- BiPtTe [P3m1], (0001) facet: RPBE adsorption energy of C by RPBE 4.86 eV, adsorption energy of CH3 by RPBE 1.26 eV, adsorption energy of C less that of CH3 by RPBE 3.60 eV
- NaSc₆SiBr₁₂ [R-3]: r2SCAN density 3.83 g/cm³, energy above competing phases 6 meV/atom, cohesive energy 4.06 eV/atom
- LaCdPSe [P3m1]: r²SCAN+rVV10 shear modulus 21 GPa, Young's modulus 56 GPa
- Ba₂CaH₆ [Cmce]: PBEsol ΔSCF, scaled to measurement estimated energy of Ce³⁺'s lowest 4f-5d absorption 1.67 eV
- La₂ScAlO₆ [R-3]: r2SCAN formation energy -3.7 eV/atom
- CaScPd₆ [P4/mmm]: r2SCAN bulk modulus 127 GPa
- PrCoGe₂ [Cmcm]: r2SCAN (remark: 4f levels left out) calculated band gap 0.0 eV
- luzonite-type In₀.₂₅Ga₀.₇₅As: HSE06+D3 calculated band gap 1.2 eV; vs measured: In0.25Ga0.75As (alloy, F-43m): band gap = 1.18 eV (film, strained on GaAs, optical measurement)